SevenNet-0 (machine-learned potential) predicts that In2Ga5As5Sb2 (space group R3m) (at 2 GPa) has a volume of 26.2 Å³ per atom.

WC gives InGaAl₈As₄Bi₆ (space group No. 6) (in the InGaAl₈As₄Sb₆ lattice) a theoretical band gap of 0.00 eV.

GGA-PBEsol gives Pr2Zr2O5S2 (space group I4/mmm) (-3% biaxial strain in the (001) plane) a net moment of 0.36 μB per atom.

r²SCAN predicts that Cs₂KRbSe₆ (space group No. 8) has a mean distance from the Se site to its first shell of neighbours of 2.380 Å.

HSE06+D3 gives Sc₄S₂TeSeCl₄ (space group No. 8) a mean distance from the Sc site to its 6 nearest neighbours of 2.626 Å.

r²SCAN predicts that LaNi₄Ag (space group No. 216) (in the LaPt₄Ag lattice) has a density of states within about 0.2 eV of the Fermi level of 1.047 states/eV per atom, a spin polarisation near the Fermi level of -77.32 %, an elastic constant C11 of 49.17 GPa, an elastic constant C12 of 7.38 GPa, an elastic constant C44 of -15.44 GPa and a largest spin moment on one atom of 0.525 μB.

LDA predicts that Sn₃Te₄ (space group No. 166) (remark: doubtful: it includes the strain energy of another functional's geometry) has an energy of formation of -0.16 eV per atom.

r²SCAN predicts that CrPd₉Ag₂ (space group No. 123) (FM state) has a density of states within about 0.4 eV of the Fermi level of 1.058 states/eV per atom, a spin polarisation near the Fermi level of 24.68 % and a largest spin moment on one atom of 3.380 μB.

r²SCAN predicts that beta-tridymite SiO₂ (space group No. 194) (strained +1.5% in shear between [11-20] and [0001]) has a theoretical smallest direct gap of 6.046 eV. Measurements on unstrained SiO2 (P42/mnm) find an optical gap of 8.75 eV (single crystal, 290 K, optical absorption threshold).

LDA gives Re₂Sn₃Te₁₀ (space group No. 164) a density of states within about 0.4 eV of the Fermi level of 0.782 states/eV per atom.

optPBE-vdW predicts that IrInF₆ (space group No. 166) (remark: doubtful: it relaxed to a cell whose proportions differ from the given one's by over 8%) has a volume of 17.3 Å³ per atom.

rMS-RPBEl gives V₃WSi₂C₆ (space group No. 156) (ordered P3m1 structure with 33% unlike-atom pairs) (remark: doubtful: the average over energy may be far from the value at the Fermi level itself, and can even change the other way) a density of states within about 0.4 eV of the Fermi level of 0.435 states/eV per atom.

HSEsol+SOC gives CsScH₂P₂O₈ (space group No. 14) (uniaxial [100] strain of +1.5%) a theoretical smallest direct gap of 7.041 eV.

HSE06+D3 predicts that C₂F₃N (space group No. 36) (pressurized to 3 GPa) has a theoretical band gap of 8.71 eV.

BEEF-vdW gives Nb₃Ta₇ (space group No. 12) a volume of 18.3 Å³ per atom.

HSE06+D3 predicts that PF₃ (space group No. 40) (+1.5% equibiaxial strain in (100), other strain components zero) has a theoretical band gap of 7.30 eV.

r²SCAN gives Pd₂P (space group No. 36) a bulk modulus of 149 GPa.

r²SCAN predicts that Mg₂CdZnO₄ (space group No. 156) (+1.2% (0001) biaxial strain) has a hole mass (harmonic mean over directions) of 1.120 m_e, an energy relative to the unstrained cell of 1.846 meV/atom and a mean in-plane stress, positive in tension of 1.855 GPa.

DSH gives NaLi₂Rh₃S₆ (space group No. 148) (+1.6% [0001] uniaxial strain, lateral dimensions fixed) a theoretical smallest direct gap of 2.575 eV.

HSE predicts that W₆IrRh (space group No. 200) has a volume of 15.4 Å³ per atom.

rVV10 predicts that NbSn₂Se₆ (space group No. 12) has a density of states within about 0.2 eV of the Fermi level of 0.247 states/eV per atom.

GGA-PBEsol predicts that Mn₃Pt (space group No. 223) (remark: not the ground state) has a density of 12.73 g/cm³, a mean distance to the nearest neighbour of 2.340 Å, a lattice constant a of 4.545 Å and a mean distance from the Mn site to its 14 nearest neighbours of 2.641 Å.

GGA-PBEsol gives In₃Ga₅As₇Sb (space group No. 6) (in the In₃Ga₅P₇Sb lattice) a theoretical band gap of 0.00 eV.

HSE predicts that FeCo₃Pt (space group No. 11) (-0.75% (001) biaxial strain) has a net moment of 1.90 μB per atom.